DFT results

2H-SiC (P63mc), +2.4% biaxial strain in the (10-10) plane; GFN1-xTB (tight binding); theoretical band-gap energy 2.55 eV; vs measured: unstrained SiC (2H, P63mc): band gap = 3.3 eV
Al<sub>2</sub>PSb (P-4m2); r2SCAN+rVV10; formation energy -0.40 eV per atom
BiSbTe3, sheet, +3% biaxial strain in its plane; PBEsol+D3 (remark: doubtful); E<sub>vac</sub> − E<sub>VBM</sub> 5.29 eV
InLiO (P4/mmm), at 10 GPa; PBEsol; mean atomic volume 11.9 Å³ per atom
CLa<sub>3</sub>Sc (Pm-3m); LAK; DOS within ~0.2 eV of E<sub>F</sub> 1.315 states/eV per atom
HfO<sub>6</sub>RuSr<sub>2</sub> (P4/mmm); PBE; cell parameter a 5.720 Å; unit-cell parameter c 4.060 Å; calculated density 6.886 g/cm³; mean NN distance 2.176 Å
GeSn (P3m1), uniaxially strained by -3.6% along [0001], zero transverse strain; PBEsol; mean NN distance 2.571 Å; shortest bond length from Ge to its first coordination sphere 2.455 Å; longest Ge bond length in the first coordination shell 2.619 Å
half-Heusler ScAuSn (F-43m), +3% uniaxial strain along [001], other dimensions held; CHGNet 0.3.0+D3(BJ) (machine-learned potential) (remark: without LO-TO splitting); highest optical phonon frequency at Γ 113 1/cm
Li2FeTe2 (P-4m2), spins ferromagnetic; PBEsol; net magnetization 0.80 Bohr magnetons per atom
InN<sub>3</sub>Sc<sub>2</sub> (P-3m1), uniaxial strain ∥ [0001]: +1%; r2SCAN+D3(BJ); theoretical E<sub>g</sub>^dir 2.430 eV
CaPb (I4/mmm), constrained to the CaIn lattice; PBEsol; mean NN distance 3.299 Å; Pb-site bond length averaged over the 10 nearest neighbours 3.356 Å
AuClINa (Pmm2); PBE0@PBE; theoretical band-gap energy 2.52 eV
C<sub>6</sub>Si<sub>5</sub>Sn (P3m1); RPBE; harmonic mean of the directional hole effective masses 0.592 mₑ
PdSn<sub>4</sub> (Ccce), constrained to the AuSn<sub>4</sub> lattice; PBE; mean NN distance 2.859 Å; Pd-site bond length averaged over the 8 nearest neighbours 2.864 Å
SnZnO2 (P4mm); r2SCAN+D3(BJ); harmonic mean of the directional hole effective masses 1.427 mₑ
MnFe6Pt2Pd (P4mm), +0.5% uniaxial strain along [001]; PBEsol; cell parameter a 2.700 Å; unit-cell parameter c 16.90 Å; calculated density 11.95 g/cm³; mean NN distance 2.525 Å; shortest bond length from Mn to its first coordination sphere 2.396 Å; longest Mn bond length in the first coordination shell 2.397 Å
tetragonal rutile O<sub>2</sub>Sn; RPBE; compression modulus 161 GPa; vs measured: bulk modulus = 205 GPa
TiGeSi2O8 (P3m1); AM05; harmonic mean of the directional hole effective masses 1.797 mₑ
Al<sub>2</sub>AsP (R3m), (0001) plane strained biaxially by +1%, remaining dimensions unchanged; PET-OMat-S (machine-learned potential); ΔE vs. the undeformed cell 2.516 meV per atom; mean in-plane normal stress in the tension-positive convention 1.770 GPa
Hg<sub>2</sub>SeTe (P2); PBE (remark: doubtful: it includes the strain energy of another functional's geometry); formation energy -0.15 eV per atom
BaSrZr2O6 (Amm2); MACE-MPA-0 (machine-learned potential); arithmetic mean of the Voigt and Reuss shear moduli 76.42 GPa; polycrystalline Young's modulus (Hill) 193.1 GPa; VRH Poisson's ratio 0.263; polycrystalline longitudinal elastic wave velocity v<sub>l</sub> 6.539 km s⁻¹; S-wave velocity of the polycrystalline material 3.706 km s⁻¹; Debye temperature from elastic wave velocities 497.2 K
K<sub>2</sub>NbO<sub>6</sub>Ta (P4mm); PBE; mean atomic volume 13.2 Å³ per atom
Ca3AsSb (Pm-3m), +2.4% uniaxial strain along [110]; vdW-DF-C09; theoretical band-gap energy 0.35 eV
Ge<sub>3</sub>Ni<sub>4</sub>Pt<sub>4</sub>Si<sub>5</sub> (Pm); PBE (remark: doubtful: it includes the strain energy of another functional's geometry); formation energy -0.46 eV per atom
Ga<sub>3</sub>InSSe<sub>3</sub> (P3m1), under 1.5 GPa; r2SCAN+D3(BJ); theoretical E<sub>g</sub>^dir 1.082 eV
MoPtS<sub>4</sub> (P2/m); LDA (remark: doubtful: it includes the strain energy of another functional's geometry); formation energy -0.49 eV per atom
GeSiTi<sub>2</sub> (C2/m); PBEsol; DOS within ~0.2 eV of E<sub>F</sub> 0.523 states/eV per atom
ZrNbN2 (P-6m2); PBEsol; formation energy -1.45 eV per atom
tetragonal SrHfO3 (I4/mcm), +4.5% biaxial strain in the (001) plane; PBE; cell parameter a 6.039 Å; unit-cell parameter c 8.166 Å; calculated density 7.006 g/cm³; mean NN distance 2.226 Å; shortest bond length from O to its first coordination sphere 2.042 Å; longest O bond length in the first coordination shell 2.160 Å; vs measured: unstrained SrHfO3 (orthorhombic perovskite, Pnma): density = 7.6 g/cm³
Mg<sub>3</sub>S<sub>5</sub>SeZn<sub>3</sub> (P3m1), uniaxial strain ∥ [11-20]: -0.75%; PBE; theoretical band-gap energy 1.71 eV
LiMn<sub>3</sub>O<sub>6</sub> (Cm); PBE+U; maximum local spin moment 3.840 Bohr magnetons
wurtzite AlN (P6<sub>3</sub>mc), +0.75% (0001) biaxial strain; PBEsol (remark: without LO-TO splitting); highest optical phonon frequency at Γ 707 1/cm; vs measured: AlN (F-43m): highest zone-centre phonon = 646 cm⁻¹ (film, infrared spectroscopic ellipsometry)